Compound	Symmetry	Case	Theory	Remark	Result	expt.
Fe3Al	Fm-3m, No. 225	(001) in-plane biaxial strain of +1%	HSE12s	doubtful: the cells may be in different spin or electronic states, so their differences needn't come from the stated change	net magnetic moment 2.2 μB/atom	unstrained Fe3Al (Fm-3m): saturation moment per atom = 1.3 μB
Hf2Pd2LiAg	Amm2, No. 38	-	HSE06	-	elastic Debye temperature 289.1 K	-
LuTaO4	Cmcm, No. 63	-	r2SCAN	-	static dielectric constant 9	LuTaO4 (M'-type fergusonite, P2/a, P2/c): static permittivity = 16.2 (ceramic, 300 K, infrared reflectivity fit)
Ru7Ir	P-6m2, No. 187	-	r²SCAN+SOC	-	density of states within about 0.2 eV of the Fermi level 0.742 states/eV per atom	-
Sn2GeC5	Pm, No. 6	-	PBEsol	-	formation energy 1.1 eV/atom	-
WO3	P-421m, No. 113	-	LDA	-	theoretical smallest direct gap 1.165 eV	WO3 (P21/c): smallest direct gap = 3.5 eV (direct optical gap, photoelectrochemical)
Ga2Al4PNAs4	Cm, No. 8	-	PET-MAD-S 1.6 (machine-learned potential)	-	lowest optical phonon at the zone centre (negative if imaginary) 82.56 cm⁻¹	-
NaCl-type BaO	-	under uniaxial strain of +0.8% in the [001] direction	HSE06	-	theoretical smallest direct gap 3.281 eV; energy relative to the unstrained cell 0.400 meV/atom; uniaxial stress, positive in tension 0.741 GPa	unstrained BaO (NaCl type, Fm-3m): smallest direct gap = 3.98 eV (single crystal, 2 K, direct gap at X point)
Zr2RuRh	Fm-3m	-	PBEsol	-	bulk modulus 189 GPa	-
ZnHOF	Pmn21, No. 31	-	r2SCAN	-	static dielectric constant 9	-
Cr3Si-type Mo3Sn	-	(110) in-plane biaxial strain of -0.8%	HSE06	-	density of states within about 0.2 eV of the Fermi level 0.472 states/eV per atom; energy relative to the unstrained cell 2.773 meV/atom; mean in-plane stress, positive in tension -3.409 GPa	-
Sn3PO4F3	R3, No. 146	-	PBEsol	-	lowest optical phonon at the zone centre (negative if imaginary) 63.82 cm⁻¹; mean electronic relative permittivity 3.674; long-wavelength refractive index (mean over directions) 1.917; birefringence (extraordinary less ordinary index) 0.000	size of the birefringence = 0.027 (at 546 nm, polarizing microscope with Berek compensator)
ordered Sr0.25Ca0.75S	P4/mmm, No. 123	under uniaxial strain of -0.75% in the [110] direction	r2SCAN	-	static dielectric constant 11	-
Ga3B2P3Sb2	R3m	+1% biaxial strain in the (0001) plane, other dimensions held	HSE06	-	theoretical band gap 0.0 eV	-
BeIn2SnAs2P2	C2, No. 5	at 1 GPa	HSE06	-	lowest optical phonon at the zone centre (negative if imaginary) 75.19 cm⁻¹	-
CoMn	P4/mmm, No. 123	-	r2SCAN	-	volume 12 Å³/atom	-
Sr2PbO4	P21/m, No. 11	-	HSE06	-	theoretical band gap 3.1 eV	Sr2PbO4 (Pbam): optical gap = 1.75 eV (roughly, at room temperature, by diffuse reflectance, on a powder)
Co2Zn2Ge	P-3m1	-2.4% uniaxial strain along [11-20]	HSE06	-	theoretical band gap 0.0 eV	-
Mg3InGaO6	R3m, No. 160	-	MACE-MPA-0 (machine-learned potential)	-	elastic constant C44 51.21 GPa; Poisson's ratio (Hill average) 0.328; longitudinal speed of sound in a polycrystal 6.712 km/s; transverse speed of sound in a polycrystal 3.397 km/s; elastic Debye temperature 492.5 K	-
ordered In0.5Ga0.5Sb0.75As0.25	C2, No. 5	-	PBE0	-	theoretical band gap 0.9 eV	-
Zr5NbC2N4	Amm2, No. 38	-	r2SCAN	-	density 6.527 g/cm³; mean distance to the nearest neighbour 2.174 Å; lattice constant a 6.102 Å; lattice constant b 9.310 Å; lattice constant c 5.635 Å; mean distance from the Zr site to its first shell of neighbours 2.279 Å	-
Mg2CdN2	I4/mmm, No. 139	-	HSE06	doubtful	theoretical smallest direct gap 0.580 eV	-
Au2AgZn	P4/mmm, No. 123	-	HISS	-	volume 17 Å³/atom	-
Ba3AlO4F	I4/mcm	-	r²SCAN+D3(BJ)-ATM	-	static dielectric constant 20	-